Computed values

* W2MoO9 (Cmmm), +2.25% shear strain between [100] and [010]: HSE06@PBE calculated bandgap 1.72 eV
* VCo₂NiSi₂ (Pmc2₁, No. 26): PBEsol density of states N(E) averaged over approximately E_F ± 0.4 eV 0.951 states/eV per atom, spin polarization ratio near the Fermi energy 14.63 %, largest atomic spin magnetic moment 0.825 μ_B
* CaPb2 (P63/mmc), on the lattice of CaIn2: PBE density of states N(E) averaged over approximately E_F ± 0.4 eV 0.456 states/eV per atom
* Ba₂ErNi₃O₈ (P4/mmm, No. 123): PBE+U a 3.921 Å, c-axis lattice parameter 11.55 Å
* ordered In₀.₅GaAl₀.₅S₃ (R3, No. 146): MACE-MPA-0 (machine-learned potential) E_f -0.61 eV atom⁻¹
* ordered KTa₀.₅Nb₀.₅O₃ (Amm2, No. 38): SevenNet-l3i5 (machine-learned potential) V/N 13.4 Å³/atom
* ordered PbZr₀.₅Hf₀.₅O₃ (P4/mmm, No. 123): HSE06@PBE calculated minimum direct band gap 3.512 eV
* ZrVMo₂Si₄ (Pmm2, No. 25): PBEsol E_f -0.34 eV atom⁻¹
* defect chalcopyrite HgAl2Se4 (I-4), at 2 GPa: PBE0 calculated minimum direct band gap 3.232 eV
* CaTa₂O₆ (P4₂/mnm, No. 136): PBEsol (remark: without LO-TO splitting) highest Γ-point phonon frequency 874 cm-1
* HfGeO₄ (R-3m, No. 166), constrained to the HfTiO₄ lattice: PBEsol calculated bandgap 1.60 eV
* LiLu₂Pt (Fm-3m, No. 225): rSCAN density of states N(E) averaged over approximately E_F ± 0.2 eV 0.685 states/eV per atom, average v_F 3.320 10⁵ m/s
* InBN2 (P-6m2): vdW-DF-C09 (remark: doubtful: it relaxed to a cell whose proportions differ from the given one's by over 8%; without LO-TO splitting) highest Γ-point phonon frequency 873 cm-1
* IrCo₂ (C2/m, No. 12): PBE a 11.11 Å, unit-cell parameter b 2.628 Å, c-axis lattice parameter 5.185 Å, mass per unit volume 13.95 g/cc, average nearest-neighbor distance 2.538 Å, conventional unit cell angle β 102.8 °
* Pt2Sb3 (P63/mmc): PBEsol E_f -0.32 eV atom⁻¹
* rutile GeO2 (P42/mnm): HSEsol calculated minimum direct band gap 3.615 eV; vs observed: band gap = 4.68 eV (rutile, 10 K, optical absorption)